Calculated properties

We ran DFT-r2SCAN on the lead platinum oxide PbPt2O4 (P-1) and found that its atomic volume is 13.3 A^3/atom.

When the dysprosium tin selenide Dy5SnSe4 (I4/m) is calculated with r2SCAN+rVV10, the atomic volume is 24.6 A^3/atom.

We ran r2SCAN+rVV10 on the Lu-Sc compound LuSc2 (Cmcm) and found that its atomic volume is 26.1 A^3/atom.

As measured, Fe3O3(PO4) (R3m) has a volume of 11.54 Å³/atom (diffraction). We ran DFT-HSE06 on grattarolaite (Fe3O3(PO4)) (R3m) and found that its atomic volume is 11.6 A^3/atom.

When luzonite AlGa3As4 (P-43m) is calculated with DFT-HSE06, the atomic volume is 22.9 A^3/atom.

When SnZn15Si16As16P16 (C2) (spin-unpolarized) is calculated with r2SCANh, the atomic volume is 20.3 A^3/atom.

When Ca(AsF6)2 (P-4m2) is calculated with HSE06+D3, the atomic volume is 14.4 A^3/atom.

When the copper indium niobium fluoride CuIn7Nb8F48 (R-3) is calculated with DFT-r2SCAN, the atomic volume is 18.9 A^3/atom.

When Sr2P2Se6 (P21/c) is measured, the volume is 26.68 Å³/atom (diffraction). When Sr2P2Se6 (P2_1/c) is calculated with r2SCAN+rVV10, the atomic volume is 26.7 A^3/atom.

When the scandium molybdenum germanide ScMoGe (P-62m) is calculated with DFT-r2SCAN, the atomic volume is 17.5 A^3/atom.

When In2AlP3 (Imm2) is calculated with r2SCAN+rVV10, the atomic volume is 23.6 A^3/atom.

When the In-Al-Bi compound InAlBi2 (I-42d) is calculated with r2SCAN+rVV10, the atomic volume is 34.7 A^3/atom.

In experiments on PbAlO(BO3) (Pnma), the volume is 11.33 Å³/atom (diffraction). When PbAlO(BO3) (Pnma) is calculated with DFT-HSE06, the atomic volume is 11.7 A^3/atom.

We ran DFT-r2SCAN on Ga2GeTe (I-42d) and found that its atomic volume is 26.5 A^3/atom.

In experiments on BaMoO4 (I41/a), the volume is 16.67 Å³/atom (298 K, diffraction). We ran r2SCAN+U+rVV10 on tetragonal barium molybdate(VI) and found that its atomic volume is 16.5 A^3/atom.

When Sc2Zr2Co2In5 (P2/m) is calculated with DFT-r2SCAN, the atomic volume is 20.3 A^3/atom.

In the lab, Li2O (Fm-3m) shows a volume of 8.22 Å³/atom (diffraction). When antifluorite lithia is calculated with DFT-HSE06, the atomic volume is 7.9 A^3/atom.

We ran DFT-HSE06 on CdSiN2 (Pna2_1) and found that its atomic volume is 11.8 A^3/atom.

When cubic antiperovskite Sr3SbN is calculated with DFT-r2SCAN, the atomic volume is 27.9 A^3/atom.

When HgAu2SnTe2Se2 (C2) is calculated with HSEsol, the atomic volume is 29.2 A^3/atom.

When the scandium gallium nitride ScGaN2 (Pna2_1) is calculated with DFT-HSE06, the atomic volume is 12.7 A^3/atom.

When the rubidium tin phosphide Rb2SnP2 (Ibam) is calculated with DFT-HSE06, the atomic volume is 34.3 A^3/atom.

When V16TeSe15 (Fmm2) is calculated with DFT-r2SCAN, the atomic volume is 18.7 A^3/atom.

When the Sr-Pt-Cu compound Sr2PtCu (P2_1/m) is calculated with DFT-r2SCAN, the atomic volume is 27.1 A^3/atom.